Calculated properties

Formula	Symmetry	System	Theory	Heat of formation [eV atom⁻¹]	observed
CaIn2P2	P63/mmc	-	HSEsol	-0.71	-
Sr2NCl	R-3m	-	r²SCAN+rVV10	-1.75	-
Rb4MgI6	Im-3m	-	r²SCAN+rVV10	-1.53	-
KNi2As4	I4/mmm	-	DFT (PBE)	-0.24	-
Li₂GeAs₂	C2/c	-	DFT (r2SCAN)	-0.43	-
Ti₄Co₇Si₃	R-3	-	DFT (r2SCAN)	-0.62	-
ZnI2	I-42d	-	r²SCAN+rVV10	-0.67	ZnI2 (I41/acd): formation enthalpy -49.7 kcal/mol (298 K)
Zr₄NiIr	I422	-	DFT (r2SCAN)	-0.52	-
Rb₈Mn₄F₁₉	Pm-3m	-	r²SCAN+U	-2.97	-
Rb₂LiCl₃	Cmcm	-	r²SCAN+rVV10	-2.23	-
Ti₃NbSb₄	P-3m1	-	DFT (r2SCAN)	-0.44	-
CeMgPt	P-62m	-	DFT (r2SCAN)	-0.91	-
K3YCr2O6	C2/m	-	r²SCAN+U	-2.40	-
α-hexaboron monoxide	-	-	DFT (PBE)	-0.70	-
K2Sn2O3	I213	-	DFT (PBE)	-1.44	-
NaSrO(OH)	P4/nmm	-	r²SCAN+rVV10	-1.99	-
TmPt₃B	I4mm	-	DFT (PBE)	-0.90	-
Sc₃VH₁₁	P4/mmm	-	DFT (r2SCAN)	-0.41	-
Ba₃SnSiS₇	P6₃	-	DFT (r2SCAN)	-1.59	-
Ce₂Ti₃Ge₄	P2₁/c	-	DFT (PBE)	-0.73	-
LaAgAu	C2/m	-	DFT (r2SCAN)	-0.61	-
HfZnGeO	P4/nmm	-	hybrid DFT (HSE06)	-1.31	-
Na₃BiO₄	P2/c	-	hybrid DFT (HSE06)	-1.35	formation enthalpy -288 kcal/mol (298 K)
RbNaIn2Te4	P4/nbm	-	r²SCAN+rVV10	-0.80	-
Mg5Be2B12	P6/mmm	-	DFT (PBE)	-0.08	-
pyrite-type osmium diselenide	-	-	DFT (r2SCAN)	-0.27	formation enthalpy -120.1 kJ/mol (298.15 K)
LiMnFe₂O₄	P1	-	r²SCAN+U	-1.81	-
K2PdTe2	Immm	-	DFT (PBEsol)	-0.79	-
FeNiAl₂	Fm-3m	no spin	DFT (r2SCAN)	-0.41	AlFe0.5Ni0.5 (alloy, Pm-3m): formation enthalpy -89 kJ/mol (high-temperature direct synthesis calorimetry)
Be₅Al	F-43m	-	DFT (r2SCAN)	0.09	-
Rb₂CoPdCl₆	P4/mmm	-	r²SCAN+U+rVV10	-1.43	-
Si₃B₄O₁₂	Cmc2₁	-	DFT (r2SCAN)	-2.73	-